Crystal, Symmetry, Case, Method, Result, experimental value
Ta5Ga2Sn, Fmmm, -, DFT-r2SCAN, compression modulus 190 GPa, -
MgZnSeS, R3m, -, "a hybrid's calculation of manganese's light (HSE06 ΔSCF on r²SCAN+U's structure, scaled to measurement)", E_em(Mn²⁺) 2.209 eV, -
MnSiO3, C2/c, -, r²SCAN+U, ΔH_f -2.71 eV/atom, "MnSiO3 (P-1): formation enthalpy -302.5 kcal/mol (298 K, crystalline)"
YPtGe, Pnma, (101) surface, DFT-r2SCAN, workfunction 3.15 eV, -
Sn2AgSc(212) surface, P4/mmm, -, DFT-r2SCAN, workfunction 4.08 eV, -
MoBi14O24, P1, Pb-on-Bi substitution (Pb(Bi)), the study of a defect in HSE06 (with r²SCAN's lattice and size correction), HSE06 donor charge transition level below the conduction band minimum 2.34 eV; HSE06 defect acceptor level above the VBM 1.57 eV; HSE06-calculated depth ΔE of the deepest defect level from the closer of E_c and E_v 1.57 eV, -
CdCu2GeTe2S2, Fmm2, -, r²SCAN+rVV10, ρ 5.56 g/cm^3; E_hull (compound itself excluded from the hull) 62 meV per atom; cohesive energy E_c 3.41 eV/atom, -
Hg2SiO4, Pbcn, -, r²SCAN+D4, lowest optical phonon frequency at Γ 40 1/cm; maximum zone-center phonon frequency with LO-TO splitting 980 1/cm; total (electronic + ionic) dielectric constant normal to the layers 8.18, -